(11-2) monoclinic LaInBiSb surface (P21/m, #11) by r²SCAN+rVV10 → surface energy 0.7 J/m²
rhombohedral barium thorate (BaThO3) (R-3c, #167) by r2SCAN → volume 18 Å³ per atom; vs experiment: BaThO3 (Pm-3m): volume = 17.98 Å³/atom (diffraction)
(110) cubic PtSbSe surface (P213, #198) by LDA → surface energy 0.8 J/m²
(001) monoclinic Cu11Zn3GeS15 surface (Cm, #8) by r2SCAN → surface energy 0.3 J/m²
monoclinic LiZnTiVN4 (Pc, #7) by r2SCAN → formation energy -1.0 eV per atom
(101) monoclinic MgAl4Te7 surface (C2, #5) by r2SCAN → surface energy 0.4 J/m²
orthorhombic Y11Fe12C18 (Pmm2, #25) by r²SCAN+DMFT at 600 K with a fixed double counting, paramagnetic, with an assumed rate for phonons → resistivity at 600 K by DMFT 227 μΩ cm
cubic Co4B6O13 (I-43m, #217) by r²SCAN+U → formation energy -2.2 eV per atom
(11-21) trigonal Cu2Be13Te14 surface (P3m1, #156) by r²SCAN+rVV10 → surface energy 0.6 J/m²
Ni2Zr3S6 (P31m) by r²SCAN+rVV10 → bulk modulus 95 GPa
orthorhombic Li2Ge2S5 (Pmm2, #25) by r²SCAN+D4 → magnetic moment 0.0 μB per atom
triclinic Cr2Ti2O7 (P-1, #2) by HSEsol → formation energy -2.9 eV per atom
cubic Sn4AsSe3 (Pm-3m, #221) by r²SCAN+rVV10 → formation energy -0.3 eV per atom
Pd3S2 (R32), spin-orbit: if heavy by r2SCAN → phonon-limited resistivity at 300 K along the best direction in r2SCAN, with any correction for spin-orbit coupling 31.87 μΩ cm, ratio of the highest to the lowest resistivity by direction in r2SCAN, with any correction for spin-orbit coupling 1.07, phonon-limited resistivity at 77 K by Ziman's formula 4.87 μΩ cm, rise of the phonon-limited resistivity with temperature at 300 K in r2SCAN, with any correction for spin-orbit coupling 0.372 % per K, Drude lifetime of the electrons at 300 K in r2SCAN, with any correction for spin-orbit coupling 14.1 fs, plasma energy in r2SCAN, with any correction for spin-orbit coupling 3.22 eV
Nb2VO3 (P4/mmm) by Meep, on r²SCAN+U → wire-grid extinction ratio at 365 nm 20.8 dB, wire-grid transmittance at 365 nm 64 %
monoclinic BaCdTe2 (P21/c, #14) by HSE06 → magnetic moment 0.0 μB per atom